Computed values

Crystal	Symmetry	System	Method	Remark	Result	observed
trigonal As1 In4 P2 Sb1	P3m1	-	DFT-r2SCAN	-	lattice constant a 4.315 Å; lattice constant c 14.23 Å; density 5.195 g/cm³; mean distance to the nearest neighbour 2.615 Å; shortest distance between two atoms 2.572 Å	-
monoclinic barium calcium tin selenide (Ba₂CaSnSe₄)	P2/m	Bi_{Sn} center, 1 in 4	DFT-r2SCAN	-	lattice constant a 7.646 Å; lattice constant b 4.533 Å; lattice constant c 7.790 Å; mean distance from the doped site to its 6 nearest neighbours 3.128 Å; change in volume per atom 0.351 %	-
rhombohedral indium bismuth selenide (In₃Bi₃Se₈)	R3̄m	-	DFT-r2SCAN	-	lattice constant a 8.509 Å; lattice constant c 20.44 Å	-
triclinic tantalum silver fluoride (Ta₂AgF₁₂)	P1̄	-	r²SCAN+D3(BJ)	-	lattice constant a 5.044 Å; lattice constant b 5.468 Å; lattice constant c 8.871 Å; density 5.386 g/cm³; mean distance to the nearest neighbour 1.919 Å; mean spacing of the layers 8.598 Å	a = 9.044, b = 5.596, c = 5.198 Å (diffraction, on the paper's own axes)
orthorhombic Hf-Ir-Cu compound Hf₄Ir₃Cu	Pmm2	-	DFT-r2SCAN	-	lattice constant a 3.166 Å; lattice constant b 4.389 Å; lattice constant c 10.18 Å	-
rhombohedral palladium selenide (Pd₂Se₃)	R3̄c	S_{Se} center, 1 in 24	DFT-r2SCAN	-	lattice constant a 6.464 Å; lattice constant c 16.84 Å; mean distance from the doped site to its 4 nearest neighbours 2.480 Å; change in volume per atom -0.569 %	-
cubic Ta-Nb compound TaNb	Fd3̄m	Ti_{Nb} center, 1 in 16	DFT-r2SCAN	-	lattice constant a 6.606 Å; mean distance from the doped site to its 8 nearest neighbours 2.870 Å; change in volume per atom -0.234 %	-
GaAlO3	Cm	Cl substituting for O (site 1 of 9), 1 in 27	DFT-r2SCAN	-	lattice constant a 16.33 Å; lattice constant b 3.142 Å; lattice constant c 6.112 Å; mean distance from the doped site to its 3 nearest neighbours 2.157 Å; change in volume per atom 4.324 %	-
CaTi2O4-type MgAl₂O₄	-	Ta_{Al} center, 1 in 12	DFT-r2SCAN	-	lattice constant a 2.821 Å; lattice constant b 9.231 Å; lattice constant c 9.457 Å; mean distance from the doped site to its 6 nearest neighbours 2.095 Å; change in volume per atom 3.253 %	-
tetragonal uranium nickel boride (UNiB₄)	I4/mmm	C_{B} center (3-fold site), 1 in 32	DFT-PBEsol	-	lattice constant a 7.391 Å; lattice constant c 8.392 Å; mean distance from the doped site to its 3 nearest neighbours 1.642 Å; change in volume per atom -0.403 %	-
orthorhombic As1 Bi1 Ca2 O6	Cmc2₁	-	DFT-r2SCAN	-	lattice constant a 8.898 Å; lattice constant b 11.92 Å; lattice constant c 5.570 Å; density 5.173 g/cm³; mean distance to the nearest neighbour 1.971 Å	a = 8.885, b = 11.972, c = 5.545 Å (diffraction, on the paper's own axes)
monoclinic cesium cobalt sulfide (Cs₂Co₃S₄)	C2/m	-	DFT-HSE06	-	lattice constant a 12.86 Å; lattice constant b 14.05 Å; lattice constant c 5.830 Å	-
cubic Ag1 B1 C4 N4	P4̄3m	Hf_{Ag} center, 1 in 4	DFT-r2SCAN	-	lattice constant a 5.701 Å; mean distance from the doped site to its 4 nearest neighbours 2.072 Å; change in volume per atom -2.205 %	-
cubic Ta-Fe-Rh-Zn compound TaFeRhZn	F4̄3m	-	DFT-r2SCAN	-	lattice constant a 6.020 Å	-
rhombohedral barium nickel oxide (Ba₆Ni₅O₁₅)	R32	Ge_{Ni} center (site 3 of 3), 1 in 5	DFT-r2SCAN	-	lattice constant a 9.973 Å; lattice constant c 12.80 Å; mean distance from the doped site to its 6 nearest neighbours 1.894 Å; change in volume per atom 1.428 %	-
monoclinic Al3 As5 In4 P2	Cm	Sn_{As} center (site 1 of 5), 1 in 15	DFT-r2SCAN	-	lattice constant a 7.200 Å; lattice constant b 4.156 Å; lattice constant c 24.02 Å; mean distance from the doped site to its 4 nearest neighbours 2.668 Å; change in volume per atom 1.268 %	-
rhombohedral gallium telluride (Ga₇Te₁₀)	R32	Al_{Ga} center (site 1 of 3), 1 in 14	DFT-r2SCAN	-	lattice constant a 14.60 Å; lattice constant c 18.07 Å; mean distance from the doped site to its 4 nearest neighbours 2.635 Å; change in volume per atom 0.269 %	-
cubic Ag-Ga compound AgGa₇	Fm3̄m	-	DFT-r2SCAN	-	lattice constant a 8.254 Å	-
monoclinic Cl1 Hf1 Se2 Tl1	P2₁/m	-	DFT-r2SCAN	-	lattice constant a 8.765 Å; lattice constant b 3.836 Å; lattice constant c 8.983 Å	-
Ca2Au3Bi	P6/mmm	-	DFT-r2SCAN	doubtful: the k-mesh, or the interpolation on it, may be too coarse	lattice constant a 9.664 Å; lattice constant c 3.581 Å	-
hexagonal indium gallium sulfide (InGaS₃)	P6₁	Si_{Ga} center, 1 in 6	DFT-r2SCAN	-	lattice constant a 6.776 Å; lattice constant c 18.01 Å; mean distance from the doped site to its 4 nearest neighbours 2.138 Å; change in volume per atom -0.081 %	-
tetragonal Ti-Ni-Cu compound TiNi₄Cu₃	I4/mmm	-	DFT-r2SCAN	-	lattice constant a 3.656 Å; lattice constant c 13.56 Å; density 8.671 g/cm³; mean distance to the nearest neighbour 2.478 Å; shortest distance between two atoms 2.471 Å	-
monoclinic zirconium telluride (ZrTe₂)	C2/m	Bi_{Te} center, 1 in 24	r²SCAN+D3(BJ)	-	lattice constant a 6.910 Å; lattice constant b 3.968 Å; lattice constant c 7.358 Å; mean distance from the doped site to its 3 nearest neighbours 2.990 Å; change in volume per atom -0.211 %	-
rhombohedral yttrium bismuth oxide (Y₃BiO₆)	R3̄	La_{Y} center, 1 in 12	DFT-HSE06	-	lattice constant a 9.708 Å; lattice constant c 11.50 Å; mean distance from the doped site to its 6 nearest neighbours 2.419 Å; change in volume per atom 1.133 %	-
cubic Ti-Sn compound Ti₃Sn	Pm3̄m	Ta_{Sn} center, 1 in 8	DFT-r2SCAN	-	lattice constant a 4.150 Å; mean distance from the doped site to its 12 nearest neighbours 2.866 Å; change in volume per atom -0.304 %	-
orthorhombic Ag2 Ge1 Hg1 S2 Te2	Fmm2	Br_{Te} center, 1 in 8	DFT-PBEsol	-	lattice constant a 8.351 Å; lattice constant b 8.690 Å; lattice constant c 11.82 Å; mean distance from the doped site to its 4 nearest neighbours 2.957 Å; change in volume per atom 0.504 %	-
tetragonal Pb2 S1 Se1	P4/mmm	As_{Se} center, under +0.75% of biaxial strain in the (001) plane, 1 in 8	DFT-PBEsol	-	lattice constant a 4.281 Å; lattice constant c 5.969 Å; mean distance from the doped site to its 6 nearest neighbours 2.962 Å; change in volume per atom -0.426 %	-
Zr2Ni7	C2/m	-	DFT-r2SCAN	-	lattice constant a 4.647 Å; lattice constant b 8.155 Å; lattice constant c 6.246 Å; density 8.663 g/cm³; mean distance to the nearest neighbour 2.442 Å; β of the conventional cell 106.1 °	a = 4.698 Å (experimental cell quoted from ICSD 2778, on the paper's own axes)
triclinic mercury zinc telluride (Hg₅Zn₃Te₈)	P1	As_{Te} center (site 2 of 8), 1 in 16	DFT-r2SCAN	-	lattice constant a 4.454 Å; lattice constant b 10.14 Å; lattice constant c 11.91 Å; mean distance from the doped site to its 4 nearest neighbours 2.569 Å; change in volume per atom -1.656 %	-
monoclinic At5 Cs2 Li3	C2/m	-	DFT-HSE06	-	lattice constant a 17.29 Å; lattice constant b 4.863 Å; lattice constant c 11.32 Å	-
monoclinic Mo4 S5 Se1 Te2	Pm	Sb_{Te} center (site 2 of 2), 1 in 4	r²SCAN+D3(BJ)	-	lattice constant a 5.650 Å; lattice constant b 3.257 Å; lattice constant c 12.99 Å; mean distance from the doped site to its 3 nearest neighbours 2.769 Å; change in volume per atom -0.766 %	-
tetragonal dysprosium nickel phosphide (DyNi₂P₂)	I4/mmm	-	DFT-PBEsol	-	lattice constant a 3.805 Å; lattice constant c 9.394 Å; density 8.347 g/cm³; mean distance to the nearest neighbour 2.384 Å; shortest distance between two atoms 2.249 Å	-